When ordered W₀.₇₅Mo₀.₂₅S₁.₂₅Se₀.₇₅ in P3m1 (uniaxial strain ∥ [11-20]: +1.6%) is calculated with rVV10 (remark: without LO-TO splitting), the top zone-centre optical mode is 433 cm⁻¹.
When wurtzite indium phosphide (uniaxial strain ∥ [11-20]: -2.4%) is calculated with r²SCAN (remark: without LO-TO splitting), the top zone-centre optical mode is 335 cm⁻¹. Experimentally, unstrained InP (zinc blende, F-43m) has a highest zone-centre phonon of 305 cm⁻¹ (single crystal, 300 K, Raman scattering).